| compound | space group | system | theory | remark | result | lab value |
|---|---|---|---|---|---|---|
| AlInSc2N4 | P4mm | +1.5% biaxial strain parallel to (001) | DFT (PBEsol) | - | volume 11 Å³ per atom | - |
| YGaAl3N5 | Imm2 | +1% biaxial strain in the (100) plane | hybrid DFT (HSE06) | - | computed smallest direct gap 3.217 eV | - |
| InLaS2 | R-3m | - | DFT (PBEsol) | - | bulk modulus 44 GPa | - |
| CrGeSTe | R-3m | - | DFT (r2SCAN) | doubtful: it relaxed to a cell whose proportions differ from the given one's by over 8% | density of states within about 0.2 eV of the Fermi level 0.341 states/eV per atom; spin polarisation near the Fermi level 100 %; largest spin moment on one atom 3.833 μB | - |
| BeHg2Te3 | Cmc21 | - | TASK | - | computed band gap 1.2 eV | - |
| IrCoGe2 | Pmc2_1 | - | DFT (PBEsol) | - | formation energy -0.3 eV per atom | - |
| Co2B | I4/mcm | ε_biax = +1.6% in the (001) plane, all other strains zero | hybrid DFT (HSE06) | - | magnetic moment 1.0 μB per atom | unstrained Co2B (I4/mcm): saturation moment per atom 0.5222 μB (single crystal, easy-axis spontaneous magnetization from Arrott-Belov plots) |
| B2 FeSi | - | +3% biaxial strain parallel to (001) | HISS | - | lowest optical phonon at the zone centre (negative if imaginary) 297.8 cm⁻¹ | - |
| Sn3CoRe2 | Cmmm | - | HSEsol | - | volume 19 Å³ per atom | - |
| BeHF | I2_12_12_1 | - | DFT (r2SCAN) | - | highest zone-centre vibration of the computed cell 2068 cm⁻¹; energy of mixing from BeH2 and BeF2 in the I-42d structure 51.46 meV/atom | - |
| B1 ScN | - | [111] axis strained by +4.5%, remaining dimensions unchanged | hybrid DFT (HSE06) | without LO-TO splitting | highest zone-center phonon 264 cm⁻¹ | ScN (Fm-3m): highest zone-centre phonon 340.7 cm⁻¹ (film, spectroscopic ellipsometry) |
| Cu3K2RbCl6 | C2/m | - | DFT (PBEsol) | - | bulk modulus 11 GPa | - |